Computed values

Task: estimate the DFT (r2SCAN) result for the gallium indium nitride GaIn$_2$N$_3$ in P3m1, #156.
Answer: V/N 14 Å³/atom

Q: What does PET-OMAD-S (machine-learned potential) give for Sn$_2$HfGeSi$_2$N$_8$ in Pm, #6 (+0.8% biaxial strain in the (001) plane)?
A: The V/N is 14 Å³/atom.

Task: estimate the PET-OMat-S (machine-learned potential) result for beta-MnO$_2$ in P4$_2$/mnm, #136 (+0.75% uniaxial strain along [110]).
Answer: V/N 10 Å³/atom
In the lab, unstrained MnO2 (P42/mnm) shows a volume of 9.26 Å³/atom (diffraction).

Q: What does DFT (PBEsol) give for the tantalum tungsten molybdenum nitride Ta$_2$W$_2$MoN$_5$ in C2, #5?
A: The V/N is 10 Å³/atom.

Task: estimate the DFT (r2SCAN) result for the scandium ruthenium carbide Sc$_3$RuC$_4$ in Immm, #71.
Answer: V/N 12 Å³/atom
Experimentally, it has a volume of 11.51 Å³/atom (293 K, diffraction).

Task: estimate the DFT (PBEsol) result for GeSi$_7$ in R3m, #160 (+1.5% uniaxial strain along [0001]).
Answer: V/N 21 Å³/atom

Task: estimate the DFT (r2SCAN) result for the sodium silver hydride NaAg$_3$H$_4$ in Pmmm, #47.
Answer: V/N 11 Å³/atom

Q: What does DFT (r2SCAN) give for Ge$_3$Sc$_2$Se$_3$Te$_3$ in C2/m, #12 (at 1.5 GPa)?
A: The V/N is 25 Å³/atom.

Q: What does DFT (PBE) give for the tantalum niobium nitride TaNbN in Cm, #8 (+1.6% uniaxial strain along [100])?
A: The V/N is 14 Å³/atom.

Q: What does PET-OMat-S (machine-learned potential) give for K2Sn2Se5 in C2/c (+2% biaxial strain in the (010) plane)?
A: The V/N is 32 Å³/atom.

Task: estimate the MACE-MPA-0 (machine-learned potential) result for In3AlO6 in R3 (+1.2% biaxial strain in the (10-10) plane).
Answer: V/N 12 Å³/atom

Q: What does MEAM (force field) give for Pd in Fm-3m, #225 (at 7.5 GPa)?
A: The V/N is 14 Å³/atom.
As measured, Pd (Fm-3m) at ambient pressure has a volume of 14.75 Å³/atom (diffraction).